Computed values

When Mg4BeSi10O25 in Cc is calculated with r²SCAN, the mean atomic volume is 13.4 Å³/atom.

When FeRbCs₂F₆ in Fm3̄m is calculated with r2SCAN+U, the mean atomic volume is 19.7 Å³/atom.

We ran r²SCAN on AlRe in P4/nmm and found that its mean atomic volume is 14.1 Å³/atom.

We ran vdW-DF3-opt2 on PdSeS in P2₁2₁2₁ and found that its mean atomic volume is 20.2 Å³/atom.

When HgBeCl3 in C2/m is calculated with r2SCAN+rVV10, the mean atomic volume is 23.9 Å³/atom.

We ran r²SCAN on LaSbO3 in I4mm and found that its mean atomic volume is 16.6 Å³/atom.

When TaCeLaO₆ in P321 is calculated with r²SCAN, the mean atomic volume is 14.5 Å³/atom.

When Bi₈Ni₈SI₂ in Pmmn is calculated with r2SCAN+rVV10, the mean atomic volume is 23.9 Å³/atom.

When In₂TiLi in P4/mmm is calculated with r²SCAN, the mean atomic volume is 18.6 Å³/atom.

When ZrCl₃ in P6₃/mcm is calculated with r2SCAN+D4, the mean atomic volume is 27.1 Å³/atom. In experiments on ZrCl3 (C2/m), the volume is 40.84 Å³/atom (diffraction).

When RbCsBr₆ in P2₁/m is calculated with r²SCAN, the mean atomic volume is 38.2 Å³/atom.

We ran r²SCAN on scheelite-type HfGeO₄ and found that its mean atomic volume is 10.3 Å³/atom. When it is measured, the volume is 10.34 Å³/atom (diffraction).

We ran r2SCAN+rVV10 on TcSr₂LiH₆ in Fm3̄m and found that its mean atomic volume is 11.0 Å³/atom.

We ran rev-vdW-DF2 on α-HfNI and found that its mean atomic volume is 23.9 Å³/atom.

We ran r²SCAN on LuRbCs₂F₆ in Fm3̄m and found that its mean atomic volume is 21.9 Å³/atom.

We ran r²SCAN on BaAlSiBi in I4/mmm and found that its mean atomic volume is 29.0 Å³/atom.